- orthorhombic Al5Pd3Y2 (space group Ibam, orthorhombic): DFT-r2SCAN bulk modulus 108 GPa
- rhombohedral Zn2Zr2C (space group R-3m, rhombohedral): DFT-r2SCAN bulk modulus 100 GPa
- trigonal InLaTeO6 (space group P-31c, trigonal): DFT-r2SCAN bulk modulus 133 GPa
- RuTe2 (space group Pa-3): DFT-r2SCAN bulk modulus 120 GPa
- rhombohedral LuKS2 (space group R-3m, rhombohedral): DFT-r2SCAN bulk modulus 50 GPa
- monoclinic UAgCl6 (space group C2/m, monoclinic): r2SCAN+rVV10 bulk modulus 18 GPa
- Ca3PtAl3 (space group C2/m): DFT-r2SCAN bulk modulus 48 GPa
- monoclinic Mo3V4Ti4 (space group C2/m, monoclinic): DFT-r2SCAN bulk modulus 149 GPa
- Zr2Co3Ru (space group P63/mmc): DFT-r2SCAN bulk modulus 171 GPa
- orthorhombic PdAgSbSe3 (space group P212121, orthorhombic): r2SCAN+rVV10 bulk modulus 37 GPa
- tetragonal AlIn2Sb3 (space group I-4m2, tetragonal): r2SCAN+rVV10 bulk modulus 50 GPa
- cubic AlCoVTi (space group F-43m, cubic): DFT-r2SCAN bulk modulus 154 GPa
- trigonal HfZnN2 (space group P3m1, trigonal): DFT-r2SCAN bulk modulus 200 GPa
- cubic SrN2O6 (space group Pa-3, cubic): DFT-r2SCAN bulk modulus 37 GPa [measured: bulk modulus = 33.7 GPa (at 293 K)]
- orthorhombic VBiO4 (space group Cmcm, orthorhombic): DFT-r2SCAN bulk modulus 61 GPa [measured: VBiO4 (C2/c): bulk modulus = 150 GPa]
- SrEr2O4 (space group Pnma): DFT-r2SCAN bulk modulus 131 GPa
- Ti2Ru3Sn (space group P4/mmm): DFT-r2SCAN bulk modulus 223 GPa
- monoclinic SrFeBP2O10H2 (space group C2/c, monoclinic): r2SCAN+U bulk modulus 86 GPa
- triclinic La2Ba2Si4O13 (space group P-1, triclinic): DFT-r2SCAN bulk modulus 93 GPa
- hexagonal Al3Pt2Y (space group P6/mmm, hexagonal): DFT-r2SCAN bulk modulus 143 GPa
- cubic Co3YC (space group Pm-3m, cubic): DFT-r2SCAN bulk modulus 156 GPa
- Ca3MgTe4 (space group Cmmm): r2SCAN+rVV10 bulk modulus 44 GPa
- La2WTe6O18 (space group P3c1): r2SCAN+rVV10 bulk modulus 59 GPa
- tetragonal Bi2SnZn (space group I-42d, tetragonal): r2SCAN+rVV10 bulk modulus 42 GPa